Simulation summary

DFT-PBEsol run on Cr2WTiC2 (P4mm, No. 99), uniaxially strained by +1.5% along [110], zero transverse strain finished: average nearest-neighbor distance = 1.980 Å, minimum first-shell coordination distance d_min of W = 2.096 Å, longest center-to-vertex distance in the W coordination polyhedron = 2.168 Å
DFT-PBE run on Ba2TiMnSb4 (I-4m2), +2.25% shear strain between [110] and [001] (remark: doubtful) finished: net magnetic moment μ = 0.38 μ_B/atom
PET-OMat-S (machine-learned potential) run on CsGeCl3 (R3m, No. 160) finished: arithmetic mean of the Voigt and Reuss shear moduli = 5.34 GPa, modulus of elasticity (Hill average) = 13.29 GPa, elastic tensor component C11 = 16.62 GPa, elastic tensor component C12 = 5.39 GPa, elastic tensor component C13 = 6.05 GPa, elastic tensor component C33 = 11.07 GPa
DFT-HSE06 run on Hg2MnS3 (I-4m2, No. 119) finished: largest single-site spin moment (m_max) = 4.167 μB
RPBE run on ZrTi3NbN5 (I4mm) finished: theoretical electronic band gap = 0.00 eV
rVV10 run on ε-MoO3, uniaxially strained by +1.6% along [010], zero transverse strain finished: theoretical electronic band gap = 1.77 eV [lab value: unstrained MoO3 (orthorhombic alpha-MoO3, Pnma): band gap 3.2 eV]
GW (G0W0@LDA) run on InAlSb2 (P-4m2), at 8 GPa finished: theoretical minimum direct band gap = 1.514 eV
HSEsol run on wurtzite MgO, under +1.8% shear between [1-100] and [0001] finished: theoretical minimum direct band gap = 4.890 eV [lab value: unstrained MgO (Fm-3m): band gap 7.83 eV]
DFT (LDA) run on 3R-WS2 (R3m) finished: elastic tensor component C33 = 55.99 GPa, elastic tensor component C44 = 23.83 GPa
DFT-PBEsol run on wurtzite AlN (P63mc, No. 186), 2.5 GPa finished: total (electronic + ionic) dielectric constant = 8.6 [lab value: AlN (wurtzite, P63mc) at ambient pressure: static permittivity 9.14 (quoted from earlier experiment)]
DFT-PBE run on Nb2VTaS8, two-dimensional (2D) nanosheet, under an in-plane biaxial strain of +2.4% finished: theoretical electronic band gap = 0.00 eV
PBE0@PBE run on Zn2MgO3 (P3m1, No. 156), biaxially strained by +0.75% in the (0001) plane finished: theoretical electronic band gap = 3.61 eV [lab value: Zn2MgO3 (alloy, P63mc): band gap 3.99 eV (film, optical transmission)]
DFT-PBEsol run on GaAlSb2 (Ima2) finished: heat of formation = -0.11 eV atom⁻¹
PET-OMat-S (machine-learned potential) run on SiSn (Fmmm, No. 69), biaxially strained by -1.2% in the (010) plane finished: lowest Γ-point phonon frequency excluding acoustic modes (imaginary reported as negative) = 72.40 cm-1
DFT-HSE06 run on WMo3S8 (Pmm2), +5.4% shear strain between [100] and [010] finished: theoretical electronic band gap = 1.33 eV
DFT-PBE run on AlNbN2 (P3m1, No. 156) finished: mean density of states in a window of roughly ±0.2 eV centred on E_F = 0.444 states/eV per atom, average band velocity magnitude at E_F = 3.059 10⁵ m/s, unscreened plasma energy averaged over polarisation directions = 3.160 eV, basal-plane Drude plasma energy ħω_p = 3.210 eV, unscreened plasma frequency along c = 3.057 eV, orientationally averaged ρλ figure of merit = 16.75 10⁻¹⁶ Ω m²
SevenNet-l3i5 (machine-learned potential) run on rocksalt ZrN (remark: without LO-TO splitting) finished: ω_max(Γ) = 452 cm-1
SevenNet-0 (machine-learned potential) run on SrCaVO4 (I4mm), -2.4% uniaxial strain along [001] finished: strain energy E_s = 1.398 meV/atom, tension-positive uniaxial stress = -0.178 GPa
DFT (LDA) run on trigonal Te, 2 GPa (remark: without LO-TO splitting) finished: ω_max(Γ) = 126 cm-1 [lab value: Te (crystalline tellurium (helical chains), P3121) at ambient pressure: highest zone-centre phonon 144 cm⁻¹ (Raman spectroscopy)]
DFT-PBE run on MoPtTe4, two-dimensional (2D) nanosheet finished: net magnetic moment μ = 0.11 μ_B/atom
DFT-PBEsol run on PtHfSi (Pnma, No. 62), biaxially strained by +1.5% in the (001) plane finished: atomic volume = 16.1 Å³ per atom [lab value: unstrained PtHfSi (Pnma): volume 15.91 Å³/atom (diffraction)]
rev-vdW-DF2 run on PbZnSe2 (Cm) finished: harmonic average of the effective mass of holes over crystal directions = 0.294 mₑ
DFT-PBEsol run on HgIn2Se4 (Aem2) finished: atomic volume = 28.2 Å³ per atom [lab value: HgIn2Se4 (I-4): volume 28.00 Å³/atom (diffraction)]
DFT-PBE run on Ag (Im-3m, No. 229) (remark: doubtful: it includes the strain energy of another functional's geometry) finished: ΔE vs. HCP = 23.25 meV/atom